First-principles data

formula & space group & case & theory & remark & V/N [Å^3/atom] & measured \\
\hline
calcite calcium carbonate & R$\bar{3}$c & under uniaxial strain of -1.5% in the [0001] direction & PBEsol & - & 12 & unstrained CaCO3 (R-3c): volume 12.27 Å³/atom (diffraction) \\
A15 V3Si & Pm-3n & at 3 GPa & r²SCAN & - & 13 & V3Si (Pm-3n) at ambient pressure: volume 13.30 Å³/atom (diffraction) \\
trigonal MgSe$_{2}$Zn & P3m1 & +1% isotropic strain within the (0001) plane & PET-MAD-S 1.6+D3(BJ) (machine-learned potential) & - & 24 & - \\
VCoSi & F-43m & - & PBEsol & - & 13 & VCoSi (Pnma): volume 12.23 Å³/atom (293 K, diffraction) \\
fluorite-type AuIn$_{2}$ & - & under uniaxial strain of +1% in the [001] direction & PBE+D3(BJ) & - & 24 & unstrained AuIn2 (Fm-3m): volume 22.91 Å³/atom (diffraction) \\
YScN2 & P3m1 & - & MACE-MPA-0 (machine-learned potential) & doubtful & 15 & - \\
rock-salt calcium selenide & - & - & PBE+D3 & - & 26 & - \\
cubic BiNiSe & P2$_{1}$3 & - & PBEsol & - & 19 & - \\
trigonal C$_{4}$Si$_{3}$W & P3m1 & - & LDA & - & 11 & - \\
trigonal GeMoSiW & P3m1 & - & PBE+SOC & - & 16 & - \\
α-GeTe & R3m & +2% biaxial strain in the (0001) plane & PW91 & - & 29 & unstrained GeTe (Fm-3m): volume 26.81 Å³/atom (diffraction) \\
rhombohedral InNaSe$_{2}$ & R$\bar{3}$m & +3.6% isotropic strain within the (0001) plane & PBEsol & - & 25 & unstrained InNaSe2 (R-3m): volume 23.79 Å³/atom (diffraction) \\
VNbCB & P3m1 & - & PET-MAD-S 1.6 (machine-learned potential) & - & 11 & - \\
cubic rhenium trioxide & Pm$\bar{3}$m & -3% isotropic strain within the (111) plane & SevenNet-0 (machine-learned potential) & - & 13 & unstrained ReO3 (Pm-3m): volume 13.02 Å³/atom (diffraction) \\
hexagonal cadmium sulfide (CdS) & P6$_{3}$/mmc & - & PBE & - & 21 & CdS (F-43m): volume 24.81 Å³/atom (diffraction) \\
hexagonal N$_{2}$TaV & P$\bar{6}$m2 & - & PBEsol & - & 10 & - \\